Computed values

Within DFT-PBE, La₃NbO₇ (space group No. 63) is found to have a calculated direct gap E_g,dir of 3.079 eV.
Within MEAM (force field), MgAl₂ (space group No. 227) (biaxially strained by +1.5% in the (001) plane) (remark: without LO-TO splitting) is found to have a top zone-centre optical mode of 403 cm^-1.
BaFe₂HfO₆ (space group No. 146) (biaxially strained by -3.6% in the (0001) plane) was studied in DFT-PBEsol (remark: doubtful), where its orientationally averaged effective hole mass (harmonic average) equals 2.440 mₑ.
PdNi₇ (space group No. 10) was studied in MEAM (force field), where its bulk modulus equals 188 GPa.
LaGa₃ (space group No. 221) was studied in DFT-PBEsol, where its bulk modulus equals 69 GPa.
cubic TaC (+1.5% strain applied along the [111] axis) was studied in DFT-PBE (remark: doubtful: it includes the strain energy of another functional's geometry), where its energy difference ΔE with respect to the unstrained lattice equals 0.198 meV per atom.
Sn₂Ge₂SeS₂Te (space group No. 6) (+0.8% strain applied along the [001] axis) was studied in rev-vdW-DF2, where its calculated electronic band gap equals 0.4 eV.
Within LAK, SrPbRu₂O₆ (space group No. 123) is found to have a magnetic moment per atom of 0.4 μ_B/atom.
Within HSEsol, YLuAl₂O₆ (space group No. 121) (in the LaLuAl₂O₆ lattice) is found to have a calculated direct gap E_g,dir of 5.246 eV.
Within DFT-PBEsol, LaIr3 (space group R-3m) (remark: doubtful: the average over energy may be far from the value at the Fermi level itself, and can even change the other way) is found to have a near-Fermi-level density of states (DOS, window half-width ≈ 0.4 eV) of 0.870 states/eV per atom.
hexagonal close-packed Ta was studied in DFT-PBE, where its near-Fermi-level density of states (DOS, window half-width ≈ 0.2 eV) equals 1.294 states/eV per atom, its ⟨v_F⟩ equals 4.883 10⁵ m/s and its energy per atom referenced to the P42/mnm structure equals 277.9 meV per atom.
La2FeAlO6 (space group R-3) (+3% biaxial strain in the (0001) plane) was studied in DFT-PBEsol, where its lattice parameter along the a axis equals 5.524 Å, its cell length c equals 12.72 Å, its crystal density equals 6.765 g/cm^3, its ⟨d_NN⟩ equals 2.036 Å, its shortest center-to-vertex distance in the La coordination polyhedron equals 2.476 Å and its distance from La to its farthest first-shell neighbor equals 3.048 Å.
Within MACE-MPA-0 (machine-learned potential), CdB₂HfO₆ (space group No. 148) is found to have a Hill-averaged shear modulus G_H of 56.51 GPa, an E_VRH of 147.3 GPa, a C11 of 259.7 GPa, a C12 of 99.72 GPa, a C13 of 78.13 GPa and a C33 of 146.9 GPa.
Ce₂HfO₆ (space group No. 164) was studied in PET-OMat-S (machine-learned potential), where its cell volume per atom equals 13 Å³/atom.
TiNbO4 (space group I-4m2) (-1.2% biaxial strain in the (001) plane) was studied in DFT-PBEsol, where its cell volume per atom equals 12 Å³/atom.
hexagonal Laves phase ScFe₂ was studied in DFT-PBEsol, where its near-Fermi-level density of states (DOS, window half-width ≈ 0.4 eV) equals 0.941 states/eV per atom, its degree of spin polarisation around E_F equals 5.04 % and its maximum local spin moment equals 1.519 Bohr magnetons.
ordered Nb₀.₅Ta₀.₅Si (space group No. 65) was studied in DFT-PBEsol (remark: doubtful), where its near-Fermi-level density of states (DOS, window half-width ≈ 0.2 eV) equals 0.455 states/eV per atom.
Li₂TaNbO₆ (space group No. 146) (+0.8% strain applied along the [112̄0] axis) was studied in DFT-PBEsol, where its cell volume per atom equals 11 Å³/atom.
Within DFT-PBE, TaW₂ (space group No. 139) (in the TaNi₂ lattice) is found to have a near-Fermi-level density of states (DOS, window half-width ≈ 0.2 eV) of 0.479 states/eV per atom, a ⟨v_F⟩ of 7.889 10⁵ m/s, a Drude ħω_p (rms average over x, y and z) of 9.289 eV, a ħω_p,ab of 9.234 eV, a c-axis Drude plasma frequency of 9.399 eV and a ρ_0λ averaged over transport directions of 6.199 10⁻¹⁶ Ω m².
Mn₂Fe₃Pd₇ (space group No. 69) was studied in DFT-PBEsol (remark: not the ground state), where its cell volume per atom equals 14 Å³/atom.
GaVCGe (space group No. 160) was studied in PET-OMAD-S (machine-learned potential), where its cell volume per atom equals 15 Å³/atom.
Within SevenNet-l3i5 (machine-learned potential), Cu₂SnS₃ (space group No. 8) (under uniaxial strain of +2% in the [100] direction, other dimensions fixed) is found to have an energy difference ΔE with respect to the unstrained lattice of 2.375 meV per atom and a stress along the uniaxial loading direction (positive for tension) of 1.825 GPa.
TaWCN (space group No. 8) (+1.5% strain applied along the [010] axis) was studied in DFT-PBEsol, where its cell volume per atom equals 11 Å³/atom.
Sc₂LaAlO₆ (space group No. 146) (in the Sc₂InAlO₆ lattice) was studied in DFT-PBEsol, where its orientationally averaged effective hole mass (harmonic average) equals 1.730 mₑ.
Bi₂O₂Te (space group No. 160) was studied in HSE06@PBE, where its calculated direct gap E_g,dir equals 0.708 eV.
Ga₃P₂As (space group No. 44) (+1.2% strain applied along the [001] axis) was studied in PET-OMAD-S+D3(BJ) (machine-learned potential), where its cell volume per atom equals 20 Å³/atom.
Within DFT-PBEsol, delafossite CuInO₂ is found to have a crystal density of 6.380 g/cm^3, a ⟨d_NN⟩ of 1.915 Å, a lattice parameter along the a axis of 3.310 Å, a cell length c of 17.31 Å and a mean In-site bond distance (CN = 6) of 2.186 Å. Experimentally, it has a = 3.29, c = 17.39 Å (3-layer polytype, powder).
InB₂Sb₂As (space group No. 44) was studied in PET-OMat-S (machine-learned potential), where its θ_D^el equals 337.5 K.
CaTi2O5 (space group Cmcm) was studied in DFT (LDA), where its cell volume per atom equals 14 Å³/atom.
Within RPBE, LiAl₂ (space group No. 225) is found to have a cell volume per atom of 18 Å³/atom.
Hf₂ZrS₆ (space group No. 148) (biaxially strained by +1% in the (0001) plane) was studied in vdW-DF-cx, where its energy difference ΔE with respect to the unstrained lattice equals 2.307 meV per atom and its direction-averaged in-plane stress σ_ip (positive for tension) equals 1.678 GPa.
Within DFT-PBE, ordered Al₀.₇₅Ga₀.₂₅P (space group No. 215) is found to have a crystal density of 2.731 g/cm^3, a ⟨d_NN⟩ of 2.383 Å, a lattice parameter along the a axis of 5.506 Å and a mean Al-site bond distance (CN = 4) of 2.382 Å.